Calculated properties

formula & symmetry & case & theory & remark & result & lab value \\
\hline
trigonal Hf$_3$Ti$_2$W$_3$C$_4$ (hafnium titanium tungsten carbide) & No. 156 & neutral $\mathrm{C_{i}}$, periodic cell with 48 atoms & DFT-r2SCAN & doubtful: the cells may differ in a second way, such as a distortion that only some of them made, so their differences needn't come from the stated change & density of states within about 0.4 eV of the Fermi level 0.624 states/eV per atom & - \\
linzhiite (FeSi$_2$) & - & (001) slab, 20.4 Å thin film & r²SCAN+rVV10 & - & work function 5.64 eV & FeSi2 (Cmce): work function = 4.7 eV (film, ultraviolet photoelectron spectroscopy) \\
cubic FeCoNiAl intermetallic & No. 216 & neutral $\mathrm{Ni_{Al}}$, supercell size: 32 atoms, reference: pure elements & MACE-MPA-0 (machine-learned potential) & - & defect formation energy 1.42 eV & - \\
tetragonal Ba$_2$Pt$_3$CuGe$_4$ (barium platinum copper germanide) & No. 115 & - & DFT-PBEsol & - & density of states within about 0.4 eV of the Fermi level 0.510 states/eV per atom & - \\
cubic ZrPtIn intermetallic & No. 216 & (110) slab, 4.5 Å thin film & DFT-HSE06 & - & work function 4.31 eV & - \\
monoclinic K$_2$OsBr$_6$ (potassium osmium bromide) & No. 12 & (110) slab, 17.6 Å thin film & mBEEF & doubtful: it includes the strain energy of another functional's geometry & surface energy 0.08 J/m2 & - \\
monoclinic Ni$_5$Pd$_3$Au$_6$Al$_2$ intermetallic & No. 5 & - & PET-OMat-S (machine-learned potential) & - & bulk modulus 157 GPa & - \\
Co3NiMn4 & Im-3m & - & revTPSS & - & net moment 2.15 μB/atom & - \\
tetragonal CaLa$_2$O$_2$ (calcium lanthanum oxide) & No. 139 & (101) slab, 12.0 Å thin film & DFT-r2SCAN & - & density of states within about 0.2 eV of the Fermi level 0.806 states/eV per atom & - \\
trigonal NbMo$_3$Se$_4$Te$_4$ & No. 156 & - & r²SCAN+rVV10 & - & density of states within about 0.4 eV of the Fermi level 0.322 states/eV per atom & - \\
hexagonal TiPtAl intermetallic & No. 194 & neutral $\mathrm{V_{Pt}}$, periodic cell with 36 atoms & DFT-PBEsol & - & density of states within about 0.4 eV of the Fermi level 0.743 states/eV per atom & - \\
cubic NbCo$_7$ intermetallic & No. 225 & $\mathrm{Ti_{Nb}}$, substituted fraction x = 1/4 & PBEsol+DMFT & - & largest lasting moment of a d shell in the paramagnet 0.698 μB; largest instantaneous moment of a d shell 1.736 μB & - \\
Ru5Rh & R32 & (10-10) surface, 5.4 Å film & PET-OMat-S (machine-learned potential) & - & surface energy 3.17 J/m2 & - \\
orthorhombic PtSnTe (platinum tin telluride) & No. 29 & neutral $\mathrm{Pt_{Te}}$, supercell size: 24 atoms, reference: pure elements & r²SCAN+SOC & doubtful: it includes the strain energy of another functional's geometry & defect formation energy 1.89 eV & - \\
RuAl6Si2 & P-62m & (10-10) surface, 5.8 Å film & PBEsol+DMFT & - & largest lasting moment of a d shell in the paramagnet 0.071 μB; largest instantaneous moment of a d shell 1.356 μB; mass enhancement of the quasiparticles 1.033 & - \\
Co8Ga & I4/mmm & Zn substituting for Co (next to 11 Co and 1 Ga), 12.5% Zn & MS-PBEl & - & density of states within about 0.4 eV of the Fermi level 0.656 states/eV per atom; spin polarisation near the Fermi level -47.61 %; net spin moment of the cell 10.74 μB; largest spin moment on one atom 1.625 μB & - \\
monoclinic VSnSe$_4$ (vanadium tin selenide) & No. 12 & nanosheet, 1 ML & r²SCAN+D3(BJ) & - & energy of formation -0.51 eV/atom & - \\
trigonal Ti$_4$V$_2$C$_3$N$_3$ & No. 156 & - & DFT-PBEsol & - & bulk modulus 301 GPa & - \\
UNi4Al & F-43m & Tl substituting for Al, 1 in 4 & DFT-PBEsol & - & density of states within about 0.4 eV of the Fermi level 1.718 states/eV per atom & - \\
rhombohedral In$_8$P$_3$As$_5$ & No. 160 & - & B3PW91 & - & calculated widest gap near the Fermi level 0.927 eV; calculated gap between filled and empty levels 0.927 eV & - \\
monoclinic Pd$_4$AuIn intermetallic & No. 12 & (010) slab, 5.9 Å thin film & DFT-PBEsol & - & work function 4.98 eV & - \\
orthorhombic Au$_2$Cu$_3$ intermetallic & No. 71 & (110) slab, 8.6 Å thin film & DFT-HSE06 & doubtful: it includes the strain energy of another functional's geometry & surface energy 1.08 J/m2 & Cu0.6Au0.4 (alloy): mean surface energy = 0.93 J/m² (1123 K) \\
monoclinic HgIn$_2$Se$_2$Te$_2$ & No. 5 & - & r²SCANh+SOC & - & calculated widest gap near the Fermi level 1.224 eV; calculated gap between filled and empty levels 1.224 eV & - \\
orthorhombic Ca$_8$BiAs$_3$O$_2$ & No. 38 & - & DFT-HSE06 & - & calculated band gap 1.89 eV & - \\
wurtz-stannite Ag$_2$ZnSiS$_4$(110) & - & 10.0 Å thin film & optB88-vdW & doubtful: it includes the strain energy of another functional's geometry & surface energy 0.41 J/m2 & - \\
trigonal HfSn$_3$S$_4$Se$_4$ & No. 156 & neutral $\mathrm{V_{S}}$ (site 1 of 4), supercell size: 36 atoms, reference: pure elements & PET-OMat-S+D3(BJ) (machine-learned potential) & - & defect formation energy 3.89 eV & - \\
rhombohedral Mg$_2$Pd$_4$AuBi intermetallic & No. 166 & (11$\bar{2}$0) slab, 6.8 Å thin film & HSE12s & - & calculated band gap 0.00 eV & - \\
Cr$_3$Pd$_2$ intermetallic & - & (110) slab, ~8 Å thick, outermost Cr replaced by Ta & DFT-PBEsol & - & net moment 0.09 μB/atom & - \\
MgCd2ZnTe4 & C2 & I substituting for Te (site 1 of 5), 1 in 16 & DFT-PBEsol & doubtful: it relaxed to a cell whose proportions differ from the given one's by over 8% & substitution energy 0.84 eV & - \\
CaNiRuGe2 & I-4m2 & (100) surface, 6.0 Å film & DFT-HSE06 & doubtful: it includes the strain energy of another functional's geometry & surface energy 1.55 J/m2 & - \\
Ca2Nb2O7 & Fd-3m & Sn substituting for Nb, 1 in 8 & DFT-r2SCAN & - & substitution energy 5.16 eV & - \\
tetragonal ScFeAl$_2$ intermetallic & No. 123 & neutral $\mathrm{V_{Al}}$, periodic cell with 32 atoms & DFT-PBEsol & - & mean outward shift of the defect site's first shell of neighbours -0.021 Å; largest shift of a host atom 0.075 Å & - \\